Simulation summary

compound	space group	case	functional	remark	result	experimental value
FeCoSi4	R-3m	(11-20) surface, 5.7 Å film	DFT (PBEsol)	doubtful	density of states within about 0.2 eV of the Fermi energy 0.554 states/eV per atom	-
Cu	Fm-3m	Ag substituting for Cu, 1 in 27	r2SCAN meta-GGA	-	density of states within about 0.4 eV of the Fermi energy 0.286 states/eV per atom	-
Cd₂As₃I	No. 15	-	DFT (PBEsol)	-	lattice constant a 8.408 Å; b 9.568 Å; c-axis length 7.957 Å; density 6.091 g/cm³; average nearest-neighbor distance 2.588 Å; cell angle beta (conventional cell) 100.9 degrees	a = 8.436, b = 9.594, c = 7.952 Å (diffraction structure refinement, on the paper's own axes)
LiAgP2S6	C2	-	DFT (PBEsol)	-	lattice constant a 11.09 Å; b 6.816 Å; c-axis length 6.620 Å; cell angle beta (conventional cell) 126.2 degrees	-
Ge₆Si	No. 12	neutral germanium vacancy (V(Ge)) (site 5 of 6), 56-atom host supercell	revPBE	-	calculated highest occupied to lowest unoccupied eigenvalue gap 0.000 eV	-
TiHfSi₃Ge	No. 8	neutral titanium vacancy (V(Ti)) (site 2 of 2), 24-atom host supercell	r2SCAN meta-GGA	-	density of states within about 0.4 eV of the Fermi energy 0.282 states/eV per atom	-
(110)-oriented Mg₂CaLi surface	No. 123	t_film = 10.2 Å	DFT (PBEsol)	-	E_vac − E_F 3.18 eV	-
TiZrSrBaO₆	No. 216	-	HSE06+D3(BJ)	-	calculated bandgap energy 3.95 eV	-
ordered W₀.₅Mo₀.₅Te₂	No. 187	-	rev-vdW-DF2	-	elastic modulus C13 11.87 GPa; elastic modulus C33 46.88 GPa; elastic modulus C44 20.88 GPa	-
ordered In₀.₈₇₅Al₀.₁₂₅N	No. 111	mercury substitutional on indium (Hg(In)) (site 3 of 4), 7.14% Hg substitution	r2SCAN meta-GGA	doubtful	total spin magnetic moment of the cell 0.333 μB; largest on-site spin moment 0.065 μB	-
Al₂In₂AsSb₃	No. 6	tellurium substitutional on arsenic (Te(As)) (site 1 of 2), substituted fraction x = 1/4	DFT-LDA	doubtful: it includes the strain energy of another functional's geometry	energy of substitution 0.57 eV	-
NiFeGeSi	No. 4	-	SevenNet-0 (machine-learned potential)	-	atomic volume 11.9 Å³/atom	-
(010)-oriented PdTiSi₂ surface	No. 11	t_film = 7.0 Å	DFT (PBEsol)	-	surface formation energy 1.58 J/m^2	-
Zn₃Mg₅Se₆Te₂	No. 1	-	DFT (PBE)	-	calculated bandgap energy 1.77 eV	-
(110)-oriented wolfram surface	-	t_film = 6.7 Å	DFT (PBEsol)	-	surface formation energy 3.66 J/m^2	W (Im-3m): mean surface energy 2.8 J/m² (crystal-vapor)
(010)-oriented Al₃GaPAs₃ surface	No. 8	t_film = 6.0 Å	PBEsol+D3(BJ)	-	E_vac − E_VBM 5.31 eV	-
ordered In₀.₅Ga₀.₅N	-	(11-20)-oriented slab, ~8 Å thick, indexed on the ordered crystal's axes, outermost In replaced by Al	DFT (PBE)	-	EA 4.59 eV	-
(100)-oriented CCOC surface	No. 139	t_film = 7.7 Å	r2SCAN meta-GGA	-	E_vac − E_F 5.03 eV	-
(110)-oriented SnCdS₂ surface	No. 123	t_film = 11.1 Å	DFT (PBE)	-	E_vac − E_F 4.07 eV	-
(010)-oriented β-digallium triselenide surface	No. 9	t_film = 5.8 Å	DFT (PBEsol)	-	calculated smallest valence-to-conduction band gap at the same k-point 1.626 eV	bulk Ga2Se3 (β, Cc): band gap 1.98 eV (300 K, electrical)
In₄CdZnO₈	No. 216	-	BLYP	doubtful	orientationally averaged effective hole mass (harmonic average) 4.044 m_e	-
Ag2PdSn	Pmmn	(100) surface, 7.0 Å film	DFT (PBE)	doubtful: it includes the strain energy of another functional's geometry	surface formation energy 0.58 J/m^2	-
PtCuAl3	P3m1	neutral Al-on-Cu antisite, 30-atom cell	DFT (PBEsol)	-	density of states within about 0.4 eV of the Fermi energy 0.251 states/eV per atom	-
NbTaLi₂O₆	No. 146	tungsten substitutional on niobium (W(Nb)), substituted fraction x = 1/4	DFT (PBE)	-	calculated largest energy gap near the Fermi level 3.582 eV; calculated highest occupied to lowest unoccupied eigenvalue gap 0.157 eV	-
(100)-oriented SnPb₄Se₅ surface	No. 139	t_film = 8.5 Å	DFT-LDA	-	EA 3.99 eV	-
PbSbS₂Br	No. 12	chlorine substitutional on sulfur (Cl(S)) (4-fold site), substituted fraction x = 1/12	PBE+D3	-	calculated largest energy gap near the Fermi level 1.070 eV; calculated highest occupied to lowest unoccupied eigenvalue gap 0.000 eV	-
(001)-oriented scheelite-type lead(II) tungstate surface	No. 88	t_film = 6.1 Å	DFT (PBE)	-	surface formation energy 0.21 J/m^2	-
NbKS₂	No. 194	-	MACE-MPA-0 (machine-learned potential)	-	atomic volume 20.4 Å³/atom	volume 19.65 Å³/atom (diffraction)
ordered PtS₀.₂₅Se₁.₇₅	-	vanadium substitutional on platinum (site 1 of 3) in a sheet, substituted fraction x = 1/8	SevenNet-0 (machine-learned potential)	-	energy of substitution -1.08 eV	-
(001)-oriented tritantalum pentanitride surface	No. 63	t_film = 5.2 Å	PBE0@PBE	-	calculated bandgap energy 2.52 eV	-
Ti₃CN₂	No. 164	-	DFT (PBEsol)	-	lattice constant a 2.995 Å; c-axis length 7.339 Å	-
(110)-oriented silicon dioxide surface	No. 20	t_film = 12.9 Å	HSE06@PBE	-	EA 3.95 eV	SiO2 (amorphous): electron affinity 0.9 eV (300 K, approximate)